First-principles data

1. lutetium niobate (001) (space group P2/c), 10.4 Å film: DFT-PBEsol average distance from each atom to its closest neighbor 1.935 Å, geometric slab thickness excluding atomic radii 9.799 Å, shortest nearest-neighbor distance 1.834 Å
2. hafnium titanium nitride Hf<sub>2</sub>Ti<sub>3</sub>N<sub>5</sub> (space group C2/m), C<sub>N</sub> defect (site 1 of 3), 1 in 15: DFT-PBEsol DOS near E<sub>F</sub> (about ±0.4 eV) 0.377 states/eV per atom
3. LiNbO3-type lithium tantalate (11-20), 10.3 Å film: RPBE electron affinity 3.3 eV
4. Ta<sub>2</sub>RuCo intermetallic (space group P4/mmm), (110) facet, 8.5 Å film: DFT-PBEsol work function 4.5 eV
5. silver bifluoride (10-10) (space group R-3m), 7.8 Å film: DFT-PBE ionisation energy 6.1 eV
6. magnesium zinc oxide MgZn<sub>2</sub>O<sub>3</sub> (space group Cmc2<sub>1</sub>), N<sub>O</sub> defect (site 2 of 3), 16.7% N: DFT (LDA) theoretical energy gap between occupied and unoccupied states 0.000 eV
7. barium strontium titanium oxide Ba<sub>2</sub>SrTi<sub>3</sub>O<sub>9</sub> (space group Amm2), N<sub>O</sub> defect (site 3 of 5), 5.56% N: AM05 M<sub>tot</sub> per cell 1 μ_B, highest spin moment of any atom 0.522 μ_B
8. Nb2AlC MAX phase (space group P63/mmc): vdW-DF-cx DOS near E<sub>F</sub> (about ±0.4 eV) 0.369 states/eV per atom
9. In<sub>2</sub>BAs<sub>3</sub> (11-20) (space group P3m1), 6.0 Å film: PBEsol+D3 ionisation energy 4.5 eV
10. Hg<sub>2</sub>SSe (10-10) (space group P6<sub>3</sub>mc), 11.3 Å film: DFT-HSE06 theoretical E<sub>g</sub> (direct) 0.921 eV
11. hafnium titanium silicide HfTiSi<sub>2</sub> (space group Pmn2<sub>1</sub>), (100) facet, 3.7 Å film: PET-OMat-S (machine-learned potential) surface energy γ 1.9 J/m²
12. In<sub>5</sub>P<sub>2</sub>Sb<sub>3</sub> (space group Imm2): WC theoretical band gap E<sub>g</sub> 0.0 eV
13. gallium aluminum oxide GaAlO<sub>3</sub> (space group Cm): DFT-PBEsol V/N 10 Å³/atom
14. Al<sub>2</sub>GeSiO<sub>7</sub> (space group Cm), Fe<sub>Si</sub> defect, 1 in 4: DFT-r2SCAN lattice parameter along the a axis 6.377 Å, b 7.825 Å, c-axis lattice parameter 4.953 Å, mean dopant-site bond length (CN = 4) 1.754 Å, volume change per atom 1.245 %
15. RuCoSi4 (space group C2/m), (110) surface, 3.6 Å film: DFT-PBEsol average distance from each atom to its closest neighbor 2.302 Å, geometric slab thickness excluding atomic radii 2.641 Å, shortest nearest-neighbor distance 2.269 Å
16. wurtzite ZnO (space group P63mc), (10-10) surface, 5.6 Å film: rigid-ion Morse (force field) surface energy γ 1.2 J/m²
17. BN (space group P-6m2), sheet, 3 layers: rev-vdW-DF2 cleavage energy 0.4 J/m²
18. iridium platinum silicide IrPtSi<sub>2</sub> (space group Pmc2<sub>1</sub>), (010) facet, 18.2 Å film: DFT (LDA) DOS near E<sub>F</sub> (about ±0.2 eV) 0.184 states/eV per atom
19. GeSi2N4 (space group Imma): PBEsol0 theoretical max. energy gap near E<sub>F</sub> 3.876 eV, theoretical energy gap between occupied and unoccupied states 3.876 eV
20. Li<sub>2</sub>CdGeO<sub>4</sub> (space group C222<sub>1</sub>), V<sub>O</sub><sup>0</sup> defect (next to 1 Ge), 32-atom cell, from the pure elements: RPBE+D3 (remark: doubtful: it includes the strain energy of another functional's geometry) defect formation energy 3.2 eV
21. CdHgZn<sub>2</sub>P<sub>2</sub>Br<sub>2</sub> (space group Pmm2): DFT-PBEsol V/N 26 Å³/atom
22. indium aluminum nitride InAlN<sub>2</sub> (space group Pna2<sub>1</sub>): PET-OMAD-S+D3(BJ) (machine-learned potential) V/N 12 Å³/atom
23. ruthenium manganese oxide RuMnO<sub>4</sub> (space group Cmmm), (010) facet, 9.6 Å film: DFT-PBE (remark: doubtful: the cells may be in different spin or electronic states, so their differences needn't come from the stated change) net magnetic moment μ 0.5 μB/atom
24. rock salt tin telluride: DFT-PBEsol VRH shear modulus G 30.21 GPa, E<sub>VRH</sub> 74.58 GPa, C<sub>11</sub> 135.8 GPa, C<sub>12</sub> 2.28 GPa, C<sub>44</sub> 16.61 GPa, Poisson's ratio (Voigt–Reuss–Hill average) 0.234 [measured: shear modulus = 19.7 GPa (ultrasonic pulse echo), Young's modulus = 51.2 GPa (ultrasonic pulse echo), C11 = 112.5 GPa (298 K), C12 = 2.1 GPa (298 K), C44 = 11.72 GPa (298 K), Poisson's ratio = 0.267 (isotropic average of measured elastic constants)]
25. ReCoP (space group Pnma): PET-OMat-S (machine-learned potential) (remark: without LO-TO splitting) highest phonon wavenumber at q = 0 (without LO–TO splitting) 469 1/cm
26. YScIn2N4 (space group R-3m), Ga substituting for Sc, 1 in 4: DFT-r2SCAN theoretical max. energy gap near E<sub>F</sub> 0.924 eV, theoretical energy gap between occupied and unoccupied states 0.924 eV
27. manganese cobalt aluminum silicide MnCoAlSi (space group F-43m), Bi<sub>Si</sub> defect, 1 in 8: DFT-PBEsol (remark: doubtful) substitutional energy 4.1 eV
28. yttrium niobate (001) (space group P2/c), 10.5 Å film: DFT-PBEsol electron affinity 3.7 eV
29. L12 Fe<sub>3</sub>Ni (111), 6.0 Å film: DFT-PBE net magnetic moment μ 2.1 μB/atom
30. RuTe2 (space group Pa-3), neutral Ru vacancy, 24-atom cell, Te-rich: MACE-MPA-0 (machine-learned potential) defect formation energy 0.4 eV
31. niobium carbide Nb<sub>4</sub>C<sub>3</sub> (space group R-3m), (11-20) facet, 7.8 Å film: DFT-PBEsol surface energy γ 3.5 J/m²
32. β-H<sub>2</sub>NiO<sub>2</sub>, isolated sheet, 2 layers: DFT (LDA) theoretical band gap E<sub>g</sub> 0.7 eV [measured: H2NiO2 (P-3m1): optical gap = 3.7 eV (approximate, p-type, discharged electrode material, optical absorption)]